HfTa3N6 (30-1) surface in P21/m / RPBE / adsorption energy of H by RPBE: -0.574 eV
Ba7Ir6O19 (001) surface in C2/m / DFT-r2SCAN / work function: 2.60 eV
Sr2Cd3 in Cmcm / DFT-r2SCAN / volume: 32.1 Å³ per atom
SrPd5 in P6/mmm / DFT-r2SCAN / energy of formation: -0.38 eV per atom
beta-diarsenic tritelluride in R-3m, vacancy on the As sublattice (V_As) / the study of a defect in DD-RSH-CAM (with r2SCAN+rVV10's lattice and size correction) / defect's donor level by DD-RSH-CAM, below the conduction-band bottom: 0.30 eV / defect's acceptor level by DD-RSH-CAM, above the valence-band top: 0.07 eV / defect's deepest level by DD-RSH-CAM, from the nearer band edge: 0.07 eV
CuAu-ordered In0.5Al0.5As / DFT-HSE06 / computed least direct gap: 1.53 eV
Sr3Rh8B6 in Fmmm / DFT-r2SCAN / volume: 14.0 Å³ per atom [experiment: volume 13.92 Å³/atom (diffraction)]
MgCu2 (311) surface in Fd-3m / DFT-r2SCAN (remark: on (311), O next to Cu and Mg, H to Cu) / energy of H2O's fragments side by side in r2SCAN: -1.94 eV
ordered Mg0.5Zn0.5Se (100) surface in Pmn21, slab: large / the study of adsorption in HSE06+D4 (starting from r2SCAN's structures) / adsorption energy of CO by HSE06+D4: -0.55 eV
Ta5Ga2C3 in R-3m / DFT-PBEsol / shear modulus: 143 GPa / Young's modulus: 356 GPa
Lu7Y8MnO16(O2)8 in P1 / DFT-HSE06 / computed band gap: 3.12 eV
InSn2Bi (102) surface in Pmmn / r2SCAN+rVV10 / work function: 4.12 eV
ordered Mg0.5Cd0.5S in P-4m2 / DFT-HSE06 / computed least direct gap: 3.15 eV / density: 3.47 g/cm³ / energy above competing phases: 13 meV/atom
Nd3ZnN (100) surface in Pm-3m / DFT-r2SCAN (remark: on the Nd2N side of (100), next to Nd) / barrier to splitting adsorbed H2 in r2SCAN: 0.19 eV / transition-state energy for splitting H2 in r2SCAN: -0.04 eV / energy of H2's fragments side by side in r2SCAN: -1.28 eV
YTeF in Cmcm / DFT-r2SCAN / shear modulus: 25 GPa / Young's modulus: 65 GPa
Mo2GaC MAX phase (10-12) surface in P63/mmc / DFT-r2SCAN / surface energy: 2.03 J/m²
Ga7AlSi8O28 in P1 / DFT-r2SCAN / net moment: 0.00 μB per atom
Cs2Ni(NO3)4 in P-1 / r2SCAN+rVV10 / shear modulus: 7 GPa / Young's modulus: 18 GPa
BiSeBr in Pnma / r2SCAN+rVV10 / net moment: 0.00 μB per atom
HfGe2O6 in C2/c / r2SCAN+rVV10 / volume: 13.8 Å³ per atom
TbCoGa5 in P4/mmm, spin-paired calculation / DFT-r2SCAN / energy of formation: -0.46 eV per atom
Li3Ba2NbN4 in C2/c / DFT-HSE06 / computed band gap: 3.45 eV
Nb3Si2 (201) surface in P4/mbm / DFT-r2SCAN / work function: 4.46 eV
Zr5NbC6 in C2/m, dilute Be solute / DFT-r2SCAN / heat of solution of Be on C's site: 2.00 eV / heat of solution of Be on C's site at saturation: 2.15 eV / change of volume by one atom of Be on C's site: 5.4 Å³
Mg16Nb31VO96 in P1 / DFT-r2SCAN / energy of formation: -2.98 eV per atom
CaRh in Cmcm / DFT-r2SCAN / energy of formation: -0.35 eV per atom
MnP-type chromium(III) phosphide (101) surface / RPBE / adsorption energy of C by RPBE: 2.49 eV / adsorption energy of O by RPBE: -0.53 eV / adsorption energy of C less that of O by RPBE: 3.02 eV
ordered Hf0.25Zr0.75N in R-3m / DFT-r2SCAN / volume: 11.9 Å³ per atom
ordered Mg0.5Hg0.25Zn0.25S (102) surface in I-42m / r2SCAN+rVV10 / surface energy: 0.64 J/m²
calcium monoaluminate in P21 / DFT-r2SCAN / density: 2.94 g/cm³ / energy above competing phases: 15 meV/atom / cohesive energy: 6.26 eV/atom [experiment: CaAl2O4 (monoclinic, P21/c): density 2.98 g/cm³ (298 K)]
pyrochlore scandium digermanate, interstitial Ag atom (Ag_i) / r2SCAN, against HSE06's band edges / defect's donor level, below the conduction-band bottom: 0.71 eV / defect's acceptor level, above the valence-band top: 4.90 eV / defect's deepest level, from the nearer band edge: 1.10 eV
LaCuSbO in P4/nmm / DFT-r2SCAN / net moment: 0.00 μB per atom